Comparing methods with experiment: volume

C3H4N8O4 (P-1)
- calculated, r²SCAN+rVV10: 10.26 Å³/atom
- measured: 10.85 Å³/atom (293 K, diffraction)

Co3U2O8 (Pnnm)
- calculated, r²SCAN+U: 12.48 Å³/atom
- measured: 12.45 Å³/atom (diffraction)

RbHSeO4 (P1)
- calculated, r²SCAN: 16.07 Å³/atom
- measured: 16.14 Å³/atom (diffraction)

C9H8N4 (P42/n)
- calculated, r²SCAN+rVV10: 10.6 Å³/atom
- measured: 11.15 Å³/atom (130 K, diffraction)

MnH6C2P2O6 (P-1)
- calculated, r²SCAN: 9.58 Å³/atom
- calculated, r²SCAN+rVV10: 9.4 Å³/atom
- measured: 9.61 Å³/atom (298 K, diffraction)

NH4Zn(HPO4)(H2PO4) (P21/c)
- calculated, r²SCAN+rVV10: 9.62 Å³/atom
- measured: 10.29 Å³/atom (298 K, diffraction)

C10H7Br5O (P-1)
- calculated, r²SCAN+rVV10: 14.11 Å³/atom
- measured: 14.61 Å³/atom (293 K, diffraction)

MgOs3B4 (Cmcm)
- calculated, r²SCAN: 10.5 Å³/atom
- calculated, GGA-PBE: 10.64 Å³/atom
- calculated, r²SCAN+rVV10: 10.45 Å³/atom
- measured: 10.53 Å³/atom (diffraction)

C16H20CoO10 (P-1)
- calculated, r²SCAN+rVV10: 8.43 Å³/atom
- measured: 9.00 Å³/atom (293 K, diffraction)

Ba2GeTe2Se2 (P21/m)
- calculated, MACE-MPA-0 (machine-learned potential): 35.2 Å³/atom
- calculated, GGA-PBEsol: 32.72 Å³/atom
- calculated, r²SCAN: 34.7 Å³/atom
- calculated, r²SCANh: 34.67 Å³/atom
- calculated, r²SCAN+rVV10: 33.76 Å³/atom
- measured: 33.13 Å³/atom (diffraction)

C10H8Br2Fe (P21)
- calculated, HSE06+D3(BJ): 11.5 Å³/atom
- calculated, rVV10: 11.29 Å³/atom
- calculated, r²SCAN+D3(BJ): 11.44 Å³/atom
- calculated, PET-OMat-S+D3(BJ) (machine-learned potential): 11.29 Å³/atom
- calculated, SCAN+rVV10: 11.14 Å³/atom
- measured: 11.53 Å³/atom (100 K, diffraction)

U3Sb4 (I-43d)
- calculated, r²SCAN: 28.39 Å³/atom
- calculated, GGA-PBEsol: 25.63 Å³/atom
- calculated, PET-OMat-S+D3(BJ) (machine-learned potential): 25.7 Å³/atom
- calculated, r²SCAN+rVV10: 27.87 Å³/atom
- measured: 26.87 Å³/atom (diffraction)
- measured: 27.02 Å³/atom (diffraction)

AlTaO4 (C2/m)
- calculated, r²SCAN: 11.75 Å³/atom
- calculated, HSE: 11.72 Å³/atom
- calculated, GGA-PBEsol: 11.8 Å³/atom
- calculated, GGA-PBE: 12.09 Å³/atom
- calculated, LDA: 11.5 Å³/atom
- measured: 11.73 Å³/atom (diffraction)

C6H12PON3 (R3m)
- calculated, rVV10: 7.793 Å³/atom
- calculated, r²SCAN+rVV10: 7.67 Å³/atom
- calculated, r²SCAN+D4: 7.8 Å³/atom
- calculated, HSE06+D3: 7.855 Å³/atom
- calculated, r²SCAN+D3(BJ): 7.714 Å³/atom
- measured: 7.89 Å³/atom (diffraction)

Y2MgCu2 (P4/mbm)
- calculated, PET-OMat-S (machine-learned potential): 21.62 Å³/atom
- calculated, r²SCAN+D3(BJ): 21.08 Å³/atom
- calculated, r²SCAN: 21.57 Å³/atom
- calculated, GGA-PBEsol: 20.83 Å³/atom
- calculated, GGA-PBE: 21.78 Å³/atom
- measured: 21.76 Å³/atom (diffraction)

C10H7O5W (P-1)
- calculated, r²SCAN+rVV10: 10.3 Å³/atom
- measured: 11.00 Å³/atom (293 K, diffraction)